1. NbW₂MoSe₈ [Imm2], (010)-plane biaxial strain: +0.75%: PBE+D3(BJ) atomic volume 20.3 Å^3/atom
2. niccolite (NiAs), (0001)-plane biaxial strain: -3%: PBE (remark: without LO-TO splitting) highest phonon wavenumber at q = 0 (without LO–TO splitting) 253 1/cm
3. VWTe₄, 2D sheet, at the lattice parameters of TaWTe₄: PBEsol density of states N(E) averaged over approximately E_F ± 0.2 eV 0.515 states/eV per atom, spin polarization P close to the Fermi level -24.94 %, maximum site-projected spin moment 0.692 μ_B
4. Li₂TaNbO₆ [R3]: PBE (remark: doubtful) m_e* 1.22 m_0
5. ZnSbAsO [P4/nmm], at a pressure of 12 GPa: LDA density of states N(E) averaged over approximately E_F ± 0.2 eV 0.059 states/eV per atom
6. VMoO₅, 2D sheet, uniaxially strained in-plane by -2%, normal to a shortest lattice vector: PBEsol (remark: doubtful) total energy per atom referenced to zero strain 1.073 meV/atom
7. AlB3N4 [P-4m2], +1.5% biaxial strain in the (110) plane: SCAN hole conductivity effective mass (directional harmonic mean) 0.753 m_0, total energy per atom referenced to zero strain 6.382 meV/atom, ⟨σ_∥⟩ (tension positive) 9.824 GPa
8. Y₂GeSiO₇ [Cm], at the lattice parameters of In₂GeSiO₇: PBEsol mean NN distance 1.756 angstrom, Y-site bond length averaged over the 6 nearest neighbours 2.205 angstrom
9. In2GaAlO6 [R3]: PBE formation enthalpy -1.92 eV atom⁻¹
10. RhCo [R3̄m], +2% strain along [11̄00], no Poisson relaxation: PBEsol mean NN distance 2.571 angstrom, distance from cobalt to the closest atom in its first coordination shell 2.571 angstrom, maximum first-shell bond length around cobalt 2.643 angstrom
11. MgZn₂O₃ [I4̄m2], (001)-plane biaxial strain: -2.4%: HSE06 calculated E_g^dir 3.163 eV [experimental value: MgZn2O3 (alloy, P63mc): band gap 3.99 eV (film, optical transmission)]
12. CoNiCu₂ [P4mm]: RPBE density of states N(E) averaged over approximately E_F ± 0.2 eV 0.693 states/eV per atom, Fermi-surface average of v_F 3.471 10⁵ m/s, spin polarization P close to the Fermi level -55.92 %, maximum site-projected spin moment 1.705 μ_B
13. MgPt [P2₁3]: r²SCAN density of states N(E) averaged over approximately E_F ± 0.2 eV 0.384 states/eV per atom
14. WMoS₃Se [Cm], (100)-plane biaxial strain: +1.5%: HSE06@PBE calculated band-gap energy 1.14 eV
15. GeSi₂O₆ [C222], (001)-plane biaxial strain: +1%: PET-OMat-S (machine-learned potential) total energy per atom referenced to zero strain 1.105 meV/atom, ⟨σ_∥⟩ (tension positive) 1.194 GPa
16. Ga2AlN3 [P3m1], +2% biaxial strain in the (11-20) plane, other dimensions held: PBEsol hole conductivity effective mass (directional harmonic mean) 0.555 m_0, ⟨σ_∥⟩ (tension positive) 8.612 GPa
17. Au₃PdSb [P2/m]: PET-OMat-S (machine-learned potential) B_0 75 GPa
18. HfTaC₂ [R3̄m], (0001)-plane biaxial strain: -1.5%: TPSS density of states N(E) averaged over approximately E_F ± 0.2 eV 0.221 states/eV per atom, total energy per atom referenced to zero strain 10.17 meV/atom, ⟨σ_∥⟩ (tension positive) -9.297 GPa
19. Zn₄CI₄ [I4/mmm]: r²SCAN atomic volume 23.0 Å^3/atom
20. YZn2 [Fd-3m]: LDA density of states N(E) averaged over approximately E_F ± 0.2 eV 0.618 states/eV per atom
21. rock-salt VN: PW91 B_0 320 GPa [experimental value: VN (Fm-3m): bulk modulus 268 GPa (single crystal, film, Voigt-Reuss-Hill average of measured single-crystal elastic constants)]
22. InScTe₃ [Cc]: PBE hole conductivity effective mass (directional harmonic mean) 0.768 m_0
23. zinc-blende CdTe: PBEsol density 5.798 g/cc, mean NN distance 2.816 angstrom, a-axis lattice constant 6.503 angstrom, Cd-site bond length averaged over the 4 nearest neighbours 2.816 angstrom [experimental value: density 5.86 g/cm³ (300 K), a = 6.478 Å (zinc blende)]
24. Sc₅GaN₆ [P4/mmm]: PBEsol a-axis lattice constant 3.146 angstrom, cell parameter along the c axis 13.28 angstrom, density 4.783 g/cc, mean NN distance 2.186 angstrom, distance from nitrogen to the closest atom in its first coordination shell 2.142 angstrom, maximum first-shell bond length around nitrogen 2.259 angstrom
25. HfSnO₄ [P3̄m1], (0001)-plane biaxial strain: -1%: LDA atomic volume 12.8 Å^3/atom
26. Si₃Sn [P4̄m2], (001)-plane biaxial strain: +1.6%: LDA atomic volume 23.2 Å^3/atom
27. MgMnNi₂Cu₂ [Cmc2₁]: PBE maximum site-projected spin moment 3.790 μ_B
28. NaPF₆ [Fm3̄m]: PBEsol average electronic part of the relative permittivity 1.679, polarization-averaged long-wavelength refractive index 1.296, double refraction (n_e − n_o) 0.000
29. Y₅Ni₂Bi [I4/mcm], (001)-plane biaxial strain: +1.2%: PET-OMAD-S (machine-learned potential) total energy per atom referenced to zero strain 0.777 meV/atom, ⟨σ_∥⟩ (tension positive) 0.555 GPa
30. InCl [Cmcm], -2.4% uniaxial strain along [010]: PBEsol total energy per atom referenced to zero strain 1.253 meV/atom, uniaxial stress (+ tensile, − compressive) -0.584 GPa
31. wurtzite CdO [P6₃mc]: PET-OMAD-S (machine-learned potential) c44 14.07 GPa, ν (Hill average) 0.439, v_L (polycrystal) 4.254 km/s, transverse elastic wave velocity in the polycrystal 1.406 km/s, Debye temperature from elastic constants 188.3 K [experimental value: CdO (NaCl structure, Fm-3m): Debye temperature 255 K (diffraction, neutral-atom scattering factors, X-ray Debye-Waller factors)]
32. TiSiCSn [Pmm2]: PET-OMat-S (machine-learned potential) atomic volume 17.7 Å^3/atom